Simulation summary

1. ScAlN2 (space group P3m1), at 3 GPa: HSE03 theoretical direct band gap 4.306 eV
2. W2MoO9 (space group Cmmm): PBE0@PBE theoretical direct band gap 3.160 eV
3. cubic perovskite KMgF3 (space group Pm-3m), +0.5% biaxial strain in the (110) plane: HSE06@PBE theoretical direct band gap 9.407 eV
4. Ba4Ta2O9 (space group P63/m), +2.4% biaxial strain in the (0001) plane, other dimensions held: PBE theoretical direct band gap 4.083 eV
5. Ta3NbO10 (space group Amm2), at 1.5 GPa: WC theoretical direct band gap 2.633 eV
6. Ca$_{3}$WO$_{6}$ (space group R$\bar{3}$), +2% biaxial strain parallel to (0001), zero out-of-plane strain: HSE06@PBE theoretical direct band gap 5.122 eV
7. hexagonal BN, +3% biaxial strain parallel to (0001), zero out-of-plane strain: rev-vdW-DF2 theoretical direct band gap 3.277 eV [expt.: BN (hexagonal (layered), P63/mmc): smallest direct gap 6.42 eV (film, 300 K, photocurrent excitation spectroscopy)]
8. SnF$_{2}$ (space group P4$_{1}$2$_{1}$2), under biaxial strain of +1% in the (110) plane: r2SCAN theoretical direct band gap 4.243 eV
9. ordered Al$_{0.25}$Ga$_{0.75}$P (space group P$\bar{4}$3m), under biaxial strain of -2.4% in the (001) plane: WC theoretical direct band gap 1.340 eV
10. Ge$_{2}$SnSiO$_{8}$ (space group Pmmm), same cell size and shape as Hf$_{2}$SnSiO$_{8}$: r2SCAN theoretical direct band gap 0.549 eV
11. tetragonal perovskite PbTiO$_{3}$: rVV10 theoretical direct band gap 2.808 eV
12. AuCuCl$_{2}$ (space group P4/mmm): PBEsol theoretical direct band gap 0.868 eV
13. In$_{2}$GaAs$_{3}$ (space group I$\bar{4}$m2), under biaxial strain of -1.2% in the (001) plane: HSEsol theoretical direct band gap 0.553 eV
14. KNaH$_{2}$Te$_{2}$ (space group Pm): revPBE theoretical direct band gap 2.341 eV
15. Pb2HfTiO6 (space group R3m): PBEsol theoretical direct band gap 2.692 eV
16. Sc$_{2}$AlBiO$_{6}$ (space group R3), under biaxial strain of -1% in the (0001) plane: PBEsol theoretical direct band gap 2.818 eV
17. YScGaN3 (space group P3m1), -3.6% biaxial strain in the (0001) plane: HSE06 theoretical direct band gap 2.585 eV
18. hexagonal GeSb$_{4}$Te$_{7}$ (space group P$\bar{3}$m1), under biaxial strain of +1% in the (0001) plane: LDA (remark: doubtful: the gap is so narrow that the bands may be crossed or inverted) theoretical direct band gap 0.071 eV
19. perovskite BaZrS3 (space group Pnma), -1.5% biaxial strain in the (010) plane: GLLB-SC theoretical direct band gap 2.116 eV [expt.: unstrained BaZrS3 (Pnma): band gap 1.88 eV (powder, diffuse reflectance)]
20. SiC (space group R3m): PBEsol theoretical direct band gap 1.714 eV [expt.: SiC (3C, F-43m): smallest direct gap 6.0 eV (298 K)]
21. In$_{2}$NBr (space group R3m): r²SCAN+D3(BJ) theoretical direct band gap 0.841 eV
22. MnPSe$_{3}$ (space group R$\bar{3}$), P = 2 GPa: HSE06 theoretical direct band gap 2.056 eV, max. atomic spin moment m$_{s}$ 4.426 μB [expt.: MnPSe3 (R-3): ordered moment 4.67 μB (for Mn, give or take 0.15, at 15 K, by neutron total scattering, on a powder); MnPSe3 (R-3) at ambient pressure: band gap 2.29 eV (295 K, optical transmission)]
23. Pb$_{4}$SSe$_{2}$Te (space group Pmm2): WC theoretical direct band gap 0.186 eV
24. NaBaHfBiO$_{6}$ (space group F$\bar{4}$3m): WC theoretical direct band gap 0.967 eV